Computed values

Compound & Space group & System & Theory & Remark & Result & lab value \\
\hline
Ca$_{2}$MnO$_{6}$Sb & #12 & neutral H at an interstitial site, cell size N$_{atoms}$ = 40 & r2SCAN+rVV10 & not the ground state & computed largest eigenvalue gap in the neighborhood of the Fermi level 0.587 eV; computed occupied-unoccupied gap 0.000 eV & - \\
In$_{3}$SSe$_{2}$ & #156 & I incorporated on the Se sublattice (site 1 of 4), sublattice concentration 1/12 & r2SCAN+D4 & - & computed largest eigenvalue gap in the neighborhood of the Fermi level 0.689 eV; computed occupied-unoccupied gap 0.000 eV & - \\
ZrCuSiAs-type LaZnAsO & P4/nmm & Sb substituting for As, 12.5% Sb & DD-r2SCANH & - & computed largest eigenvalue gap in the neighborhood of the Fermi level 1.406 eV; computed occupied-unoccupied gap 1.406 eV & undoped LaZnAsO (tetragonal ZrCuSiAs-type, P4/nmm): band gap 1.5 eV (quoted from earlier work) \\
Bi3AsS6 & Cmc21 & Se substituting for S (next to 1 As and 3 Bi), 1 in 24 & DFT-HSE06 & - & computed largest eigenvalue gap in the neighborhood of the Fermi level 1.966 eV; computed occupied-unoccupied gap 1.966 eV & - \\
Pt2SSe3 & - & P substituting for Se (site 2 of 2) in a sheet, 1 in 12 & DFT-HSE06 & - & computed largest eigenvalue gap in the neighborhood of the Fermi level 1.386 eV; computed occupied-unoccupied gap 0.000 eV & - \\
SiN2 & Pa-3 & Ti substituting for Si, 1 in 16 & DFT-HSE06 & - & computed largest eigenvalue gap in the neighborhood of the Fermi level 3.306 eV; computed occupied-unoccupied gap 3.306 eV & - \\
hexagonal barium metatitanate & - & Sc incorporated on the Ba sublattice (site 1 of 2), sublattice concentration 1/6 & DFT (LDA) & - & computed largest eigenvalue gap in the neighborhood of the Fermi level 1.915 eV; computed occupied-unoccupied gap 0.000 eV & undoped BaTiO3 (tetragonal perovskite): band gap 3.2 eV (approximate value) \\
Al$_{3}$Ga$_{2}$In$_{2}$P$_{7}$ & #160 & neutral missing P atom (site 5 of 7), cell size N$_{atoms}$ = 42 & DFT-HSE06 & - & computed largest eigenvalue gap in the neighborhood of the Fermi level 0.864 eV; computed occupied-unoccupied gap 0.000 eV & - \\
CaCrF$_{5}$ & #15 & Lu incorporated on the Ca sublattice, sublattice concentration 1/4 & OFR2 & - & computed largest eigenvalue gap in the neighborhood of the Fermi level 1.354 eV; computed occupied-unoccupied gap 0.000 eV & - \\
wolframite-type scandium orthotantalate & - & Lu incorporated on the Sc sublattice, sublattice concentration 1/4 & DD-PBE0 & - & computed largest eigenvalue gap in the neighborhood of the Fermi level 6.276 eV; computed occupied-unoccupied gap 6.276 eV & - \\
AgCaH$_{6}$Rh & #216 & Ir incorporated on the Rh sublattice, sublattice concentration 1/4 & evGW0@r2SCAN & - & computed largest eigenvalue gap in the neighborhood of the Fermi level 3.913 eV; computed occupied-unoccupied gap 3.913 eV & - \\
rhombohedral AlBiO$_{3}$ & #161 & Y incorporated on the Bi sublattice, sublattice concentration 1/8 & DFT-HSE06 & - & computed largest eigenvalue gap in the neighborhood of the Fermi level 4.199 eV; computed occupied-unoccupied gap 4.199 eV & - \\
LaBiO3 & P21/c & neutral O interstitial, 40-atom cell & DFT-PBEsol & - & computed largest eigenvalue gap in the neighborhood of the Fermi level 2.119 eV; computed occupied-unoccupied gap 0.234 eV & - \\
MgSSe$_{5}$Zn$_{5}$ & #8 & neutral missing Zn atom (site 1 of 5), cell size N$_{atoms}$ = 36 & WC & doubtful: the moment doesn't fit the electron count, so bands are partly filled on this k-mesh & computed largest eigenvalue gap in the neighborhood of the Fermi level 1.573 eV; computed occupied-unoccupied gap 0.000 eV & - \\
Br$_{6}$Li$_{3}$Lu & #5 & neutral missing Br atom (site 2 of 3), cell size N$_{atoms}$ = 30 & DFT-PBEsol & - & computed largest eigenvalue gap in the neighborhood of the Fermi level 3.234 eV; computed occupied-unoccupied gap 0.702 eV & - \\
wurtz-stannite CdCu$_{2}$S$_{4}$Si & - & Co incorporated on the Si sublattice, sublattice concentration 1/4 & DFT-HSE06 & - & computed largest eigenvalue gap in the neighborhood of the Fermi level 1.841 eV; computed occupied-unoccupied gap 0.000 eV; net magnetic moment of the simulation cell (spin only) 1 μ_B; largest atomic spin magnetic moment 2.221 μ_B & undoped CdCu2S4Si (Pmn21): band gap 2.52 eV (powder, UV/Vis/NIR diffuse reflectance) \\
CaMg$_{6}$O$_{8}$V & #123 & - & DFT (LDA) & doubtful: the moment doesn't fit the electron count, so bands are partly filled on this k-mesh & computed largest eigenvalue gap in the neighborhood of the Fermi level 2.034 eV; computed occupied-unoccupied gap 0.000 eV & - \\
Cs$_{4}$HITe & #107 & - & DFT-HSE06 & - & computed largest eigenvalue gap in the neighborhood of the Fermi level 2.790 eV; computed occupied-unoccupied gap 2.790 eV & - \\
CsCuSe$_{3}$Zr & #63 & - & B1WC & - & computed largest eigenvalue gap in the neighborhood of the Fermi level 1.192 eV; computed occupied-unoccupied gap 1.192 eV & - \\
CdSTe$_{2}$Zn$_{2}$ & #156 & neutral Te-on-S antisite, cell size N$_{atoms}$ = 24 & MGGAC & - & computed largest eigenvalue gap in the neighborhood of the Fermi level 1.989 eV; computed occupied-unoccupied gap 1.989 eV & - \\
Ca$_{2}$O$_{4}$Ti & #70 & neutral native Ca interstitial, cell size N$_{atoms}$ = 28 & SCAN+rVV10 & - & computed largest eigenvalue gap in the neighborhood of the Fermi level 3.232 eV; computed occupied-unoccupied gap 0.636 eV & - \\
La$_{2}$NiO$_{6}$Pt & #12 & Cr incorporated on the Ni sublattice, sublattice concentration 1/4 & DFT-r2SCAN & not the ground state; doubtful: the moment doesn't fit the electron count, so bands are partly filled on this k-mesh & computed largest eigenvalue gap in the neighborhood of the Fermi level 1.108 eV; computed occupied-unoccupied gap 0.000 eV & - \\
ordered Cd$_{0.125}$Hg$_{0.75}$Zn$_{0.125}$S & #111 & neutral Zn-on-Hg antisite (site 3 of 3), cell size N$_{atoms}$ = 32 & DFT-HSE06 & - & computed largest eigenvalue gap in the neighborhood of the Fermi level 0.975 eV; computed occupied-unoccupied gap 0.975 eV & - \\
magnesium scandium selenide spinel & - & neutral native Se interstitial, cell size N$_{atoms}$ = 28 & DFT-HSE06 & - & computed largest eigenvalue gap in the neighborhood of the Fermi level 1.756 eV; computed occupied-unoccupied gap 1.756 eV & undoped MgSc2Se4 (Fd-3m): band gap 2.3 eV (powder, optical absorption) \\